Cd2AsP3 (space group C2), In substituting for Cd, 1 in 8 | GGA-PBEsol | cell parameter a 9.055 angstrom | cell parameter along the b axis 7.555 angstrom | lattice constant c 4.562 angstrom | mean distance between the dopant and its 4 nearest neighbours 2.680 angstrom | volume change per atom 1.176 %
cubic Ba2TiPbO6 (space group Fm-3m, No. 225), Ni replacing Pb, 1 in 4 | GGA-PBEsol | cell parameter a 8.203 angstrom | mean distance between the dopant and its 6 nearest neighbours 1.947 angstrom | volume change per atom -1.951 %
Mo2S3Se (space group P-6m2), Nb substituting for Mo (site 1 of 3), 1 in 12 | PBE+D3(BJ) | cell parameter a 3.194 angstrom | lattice constant c 24.30 angstrom | mean distance between the dopant and its 6 nearest neighbours 2.490 angstrom | volume change per atom 0.233 %
Pb2SnS2Se (space group C2) | GGA-PBEsol | cell parameter a 7.245 angstrom | cell parameter along the b axis 12.55 angstrom | lattice constant c 4.173 angstrom | ρ 7.239 g/cm^3 | mean nearest-neighbor separation 2.915 angstrom | average distance from Se to its 6 nearest neighbors 2.992 angstrom
tetragonal ZrTiO4 (space group I-4m2, No. 119) | GGA-PBEsol | cell parameter a 3.887 angstrom | lattice constant c 10.14 angstrom | ρ 4.400 g/cm^3 | mean nearest-neighbor separation 1.980 angstrom | smallest interatomic separation 1.966 angstrom; vs lab value: ZrTiO4 (orthorhombic, Pbcn): density = 5.15 g/cm³ (theoretical density from unit cell)
rhombohedral Al2CTe (space group R3m, No. 160) | GGA-PBEsol | cell parameter a 3.625 angstrom | lattice constant c 20.01 angstrom | ρ 4.235 g/cm^3 | mean nearest-neighbor separation 2.143 angstrom | smallest interatomic separation 1.935 angstrom
ThPd4Al8 (space group I4/mmm), Zn substituting for Pd, 25% Zn | r²SCAN | cell parameter a 8.928 angstrom | lattice constant c 5.356 angstrom | mean distance between the dopant and its 10 nearest neighbours 2.706 angstrom | volume change per atom 0.129 %
trigonal TaNb3S4Se4 (space group P3m1, No. 156), N replacing S (site 1 of 4), 8.33% N | PBE+D3(BJ) | cell parameter a 3.356 angstrom | lattice constant c 23.93 angstrom | mean distance between the dopant and its 3 nearest neighbours 2.040 angstrom | volume change per atom -0.541 %
cubic V2HfSi (space group Fm-3m, No. 225) | GGA-PBEsol (remark: doubtful) | cell parameter a 6.110 angstrom
monoclinic Hf2Ta2NbC5 (space group Cm, No. 8) | r²SCAN | cell parameter a 5.554 angstrom | cell parameter along the b axis 3.206 angstrom | lattice constant c 13.21 angstrom
InB5N6 (space group Cm), C substituting for N (site 4 of 4), 16.7% C | rev-vdW-DF2 | cell parameter a 4.498 angstrom | cell parameter along the b axis 7.717 angstrom | lattice constant c 6.663 angstrom | mean distance between the dopant and its 3 nearest neighbours 1.582 angstrom | volume change per atom 3.784 %
SiGe (space group Imm2), Bi substituting for Ge, 1 in 16 | GGA-PBEsol | cell parameter a 3.945 angstrom | cell parameter along the b axis 6.854 angstrom | lattice constant c 6.860 angstrom | mean distance between the dopant and its 4 nearest neighbours 2.686 angstrom | volume change per atom 2.243 %
cubic In6PtGe2O9 (space group Fm-3m, No. 225) | GGA-PBE | cell parameter a 10.24 angstrom; vs lab value: a = 10.06 Å (single crystal, diffraction)
rhombohedral InGaAl2O6 (space group R3, No. 146), Sn replacing Al (site 2 of 2), 1 in 8 | GGA-PBEsol | cell parameter a 5.102 angstrom | lattice constant c 13.50 angstrom | mean distance between the dopant and its 6 nearest neighbours 2.121 angstrom | volume change per atom 3.243 %
TiTa2Co9 (space group P4/mmm), Ni substituting for Co (site 4 of 4), 5.56% Ni | GGA-PBEsol | cell parameter a 3.575 angstrom | lattice constant c 10.66 angstrom | mean distance between the dopant and its 12 nearest neighbours 2.504 angstrom | volume change per atom 0.106 %
rhombohedral In3GaAlP5 (space group R3m, No. 160), Sb replacing Ga, 1 in 4 | GGA-PBEsol | cell parameter a 4.081 angstrom | lattice constant c 49.22 angstrom | mean distance between the dopant and its 4 nearest neighbours 2.636 angstrom | volume change per atom 1.554 %
trigonal TiHfNbC3 (space group P3m1, No. 156) | GGA-PBE | cell parameter a 3.180 angstrom | lattice constant c 7.764 angstrom
tetragonal Na2MnCoAs2 (space group P-4m2, No. 115), Al replacing As, 1 in 8 | GGA-PBEsol (remark: doubtful) | cell parameter a 3.902 angstrom | lattice constant c 7.012 angstrom | mean distance between the dopant and its 4 nearest neighbours 2.406 angstrom | volume change per atom 1.357 %
orthorhombic TiTaSi4 (space group Amm2, No. 38), Ge replacing Si (site 4 of 4), 12.5% Ge | r²SCAN | cell parameter a 3.595 angstrom | cell parameter along the b axis 3.553 angstrom | lattice constant c 13.80 angstrom | mean distance between the dopant and its 8 nearest neighbours 2.613 angstrom | volume change per atom 1.629 %
monoclinic In3Ga5Sb8 (space group Pm, No. 6) | GGA-PBE | cell parameter a 7.819 angstrom | cell parameter along the b axis 4.509 angstrom | lattice constant c 14.95 angstrom
costibite (CoSbS), Bi replacing Sb, 1 in 8 | GGA-PBEsol | cell parameter a 3.586 angstrom | cell parameter along the b axis 4.808 angstrom | lattice constant c 5.773 angstrom | mean distance between the dopant and its 4 nearest neighbours 2.555 angstrom | volume change per atom 0.924 %
orthorhombic Hf2ZrTiN4 (space group Pmmm, No. 47) | GGA-PBEsol | cell parameter a 3.142 angstrom | cell parameter along the b axis 4.455 angstrom | lattice constant c 6.284 angstrom
cubic MoTi (space group Pm-3m, No. 221) | GGA-PBEsol | cell parameter a 3.125 angstrom | ρ 7.824 g/cm^3 | mean nearest-neighbor separation 2.706 angstrom | smallest interatomic separation 2.706 angstrom
chalcopyrite CuGaTe2, under +1.6% of biaxial strain in the (001) plane | GGA-PBE | cell parameter a 6.193 angstrom | lattice constant c 11.95 angstrom; vs lab value: unstrained CuGaTe2 (chalcopyrite, I-42d): a = 6.013, c = 11.93 Å (298 K)
In2Al3N5 (space group R-3m) | GGA-PBE | cell parameter a 3.057 angstrom | lattice constant c 37.99 angstrom
monoclinic AlBP2 (space group Pm, No. 6) | GGA-PBE | cell parameter a 6.204 angstrom | cell parameter along the b axis 3.525 angstrom | lattice constant c 8.840 angstrom
tetragonal VWFe4Al2 (space group P4/mmm, No. 123), Zn replacing Fe, 1 in 16 | GGA-PBEsol | cell parameter a 4.059 angstrom | lattice constant c 5.742 angstrom | mean distance between the dopant and its 8 nearest neighbours 2.535 angstrom | volume change per atom 1.246 %
monoclinic InTaS2Se2 (space group P21/c, No. 14), As replacing S, 6.25% As | GGA-PBEsol | cell parameter a 6.299 angstrom | cell parameter along the b axis 6.364 angstrom | lattice constant c 6.395 angstrom | mean distance between the dopant and its 3 nearest neighbours 2.599 angstrom | volume change per atom 0.652 %
orthorhombic AgAuF4 (space group Fmmm, No. 69), Pb replacing Ag, 1 in 4 | r²SCAN | cell parameter a 8.110 angstrom | cell parameter along the b axis 8.118 angstrom | lattice constant c 10.93 angstrom | mean distance between the dopant and its 8 nearest neighbours 2.515 angstrom | volume change per atom 2.691 %
Ge3Si7 (space group Cm) | GGA-PBEsol | cell parameter a 6.751 angstrom | cell parameter along the b axis 3.896 angstrom | lattice constant c 16.05 angstrom
ZrS2 (space group P21/c) | GGA-PBEsol | cell parameter a 6.045 angstrom | cell parameter along the b axis 6.342 angstrom | lattice constant c 6.303 angstrom | ρ 4.327 g/cm^3 | mean nearest-neighbor separation 2.520 angstrom | β angle of the conventional unit cell 99.32 °; vs lab value: ZrS2 (hexagonal, P-3m1): density = 3.87 g/cm³
bcc Nb | GGA-PBEsol | cell parameter a 3.270 angstrom | ρ 8.826 g/cm^3 | mean nearest-neighbor separation 2.832 angstrom | average distance from Nb to its 8 nearest neighbors 2.832 angstrom; vs lab value: a = 3.301 Å (bcc, 298 K), density = 8.55 g/cm³ (cubic)